Simulation summary

As measured, LiH (Fm-3m) has a = 4.093 Å (rock-salt). When LiH [Fm-3m] is calculated with r²SCAN, the lattice constant a is 4.012 Å.
When Pd2TiIn [Fm-3m] is calculated with HSE06+D3, the cell volume per atom is 15.6 Å³/atom.
In the lab, Fe2B (I4/mcm) shows an ordered moment of 1.9 μB (tetragonal CuAl2-type, for Fe). When tetragonal iron hemiboride [I4/mcm, #140] is calculated with AM05, the m_spin(Fe) is 1.60 μ_B.
As measured, LuPO4 (I41/amd) has a shear modulus of 73.3 GPa (Hill average of elastic constants measured by Brillouin scattering), a Young's modulus of 192.1 GPa (Hill average of elastic constants measured by Brillouin scattering), a Poisson's ratio of 0.31 (Hill average of elastic constants measured by Brillouin scattering), a C11 of 320 GPa (Brillouin scattering), a C12 of 36 GPa (Brillouin scattering) and a C13 of 115 GPa (Brillouin scattering). We ran DFT-LDA on zircon-type lutetium(III) phosphate and found that its polycrystalline shear modulus G is 77.9 GPa, its polycrystalline Young's modulus E is 204 GPa, its Poisson's ratio (polycrystalline average) is 0.307, its C11 is 332 GPa, its C12 is 40.3 GPa and its C13 is 115 GPa.
When BeS (F-43m) is measured, the band gap is 5.5 eV. We ran vdW-DF-cx on B3 beryllium monosulfide and found that its theoretical VBM–CBM gap is 3.07 eV.
We ran HSEsol on delafossite copper indium oxide and found that its theoretical VBM–CBM gap is 1.79 eV.
Measurements on AlN (P63mc) find a band gap of 6.28 eV (wurtzite, 300 K). When aluminium nitride (AlN) is calculated with r2SCAN0, the theoretical VBM–CBM gap is 6.89 eV.
When zircon-type ytterbium vanadate is calculated with PBE+U, the formation energy from the elements is -2.87 eV/atom.
In experiments on NaMnF3 (Pnma), the volume is 12.76 Å³/atom (diffraction). When orthorhombic perovskite sodium trifluoromanganate is calculated with r2SCAN+U, the cell volume per atom is 12.6 Å³/atom.
As measured, Nd2Zr2O7 (Fd-3m) has a = 10.66 Å (pyrochlore, single crystal, 6 K, neutron diffraction). When pyrochlore neodymium zirconium oxide is calculated with HSE, the lattice constant a is 10.685 Å.
In the lab, CdGa2S4 (I-4) shows a = 5.576, c = 10.074 Å (diffraction). When defect chalcopyrite cadmium gallium sulfide is calculated with GGA-PBEsol, the lattice constant a is 5.521 Å and the c lattice constant is 10.186 Å.
We ran r2SCAN-L on KSb5S8 [Pc] and found that its lattice constant a is 8.355 Å, its length of lattice vector b is 19.755 Å, its c lattice constant is 12.356 Å and its lattice angle β is 131.63 degrees.
We ran MS2 on ilmenite FeTiO3 [R-3] and found that its C33 is 282 GPa, its C44 is 124 GPa and its C66 is 88.3 GPa.
Experimentally, CsH (Fm-3m) has a bulk modulus of 7.6 GPa (X-ray diffraction). When rock-salt CsH [Fm-3m] is calculated with PBE0, the B0 is 10 GPa.
When XA-type Fe2CoSi is calculated with DFT-LDA, the cell volume per atom is 10.3 Å³/atom.
Experiment gives LaIr3 (R-3m) a = 5.32, c = 26.34 Å (rhombohedral PuNi3 type, hexagonal setting, diffraction). We ran vdW-DF3-opt2 on LaIr3 [R-3m, #166] and found that its lattice constant a is 5.376 Å and its c lattice constant is 26.545 Å.
Measurements on CdCr2Se4 (Fd-3m) find a = 10.745 Å (spinel). We ran HSEsol on spinel CdCr2Se4 [Fd-3m] and found that its lattice constant a is 10.693 Å.
When BaO (Fm-3m) is measured, the refractive index is 1.9841 (cubic, single crystal, at 589 nm, 298 K). When rock-salt baria is calculated with PBE0 (remark: of the electrons alone, at long wavelengths), the refractive index (RI) is 1.91 and the birefringence Δn is 0.000.
Experiment gives SbI3 (R-3) a band gap of 2.3 eV. We ran HSEsol on rhombohedral SbI3 [R-3] and found that its theoretical minimum vertical gap between the valence and conduction bands is 2.65 eV.
Measurements on Nd2Te3 (Pnma) find a = 12.186, b = 4.387, c = 11.869 Å (153 K, diffraction, on the paper's own axes). We ran B3LYP on Nd2Te3 [Pnma] and found that its lattice constant a is 12.466 Å, its length of lattice vector b is 4.491 Å and its c lattice constant is 12.383 Å.
Measurements on CsAu (Pm-3m) find an optical gap of 2.6 eV (CsCl type, 298 K). We ran G0W0@HSE06 on B2 caesium auride (using the r²SCAN-relaxed structure) and found that its theoretical VBM–CBM gap is 2.35 eV.
In the lab, AlOCl (Pmmn) shows a volume of 16.71 Å³/atom (diffraction). We ran r2SCANh on aluminum chloride oxide (AlOCl) [Pmmn, #59] and found that its cell volume per atom is 15.3 Å³/atom.
Experimentally, GeS2 (P21/c) has a formation enthalpy of -125 kJ/mol, or -0.431 eV per atom (at 298 K, by fluorine bomb calorimetry). We ran HSEsol on orthorhombic germanium disulphide [Fdd2, #43] (remark: it relaxed far from the starting structure) and found that its formation energy from the elements is -0.40 eV/atom.
When Sr2PbO4-type dicadmium stannate (using the r²SCAN-relaxed structure) is calculated with PBEsol-1/2, the theoretical minimum vertical gap between the valence and conduction bands is 2.93 eV.